We ran GFN1-xTB (tight binding) on tetragonal Al2InPAs2 (I-4m2, tetragonal) (remark: without LO-TO splitting) and found that its top optical phonon is 396 cm⁻¹. When tetragonal Ga2MgGeN4 (I-4, tetragonal) is calculated with PBEsol (remark: without LO-TO splitting), the top optical phonon is 694 cm⁻¹. Experimentally, Ga0.5In0.5P (alloy, F-43m) has a highest zone-centre phonon of 372 cm⁻¹ (infrared transmission). When trigonal ordered Ga0.5In0.5P (P3m1, trigonal) is calculated with PET-OMAD-S (machine-learned potential) (remark: without LO-TO splitting), the top optical phonon is 346 cm⁻¹. When tetragonal ordered Hf0.5Ti0.5C (P4/nmm, tetragonal) is calculated with r2SCAN (remark: without LO-TO splitting), the top optical phonon is 696 cm⁻¹. We ran LDA on B2 ScAg (Pm-3m) (remark: without LO-TO splitting) and found that its top optical phonon is 182 cm⁻¹. We ran LDA on tetragonal ordered In0.5Sc0.5N (P-4m2, tetragonal) (on the lattice of InGaN2) (remark: without LO-TO splitting) and found that its top optical phonon is 697 cm⁻¹. When cubic perovskite CsCdF3 (Pm-3m) is calculated with PBEsol (remark: without LO-TO splitting), the top optical phonon is 381 cm⁻¹. When hexagonal Ga2CS (P6_3/mmc, hexagonal) is calculated with r2SCAN (remark: without LO-TO splitting), the top optical phonon is 500 cm⁻¹.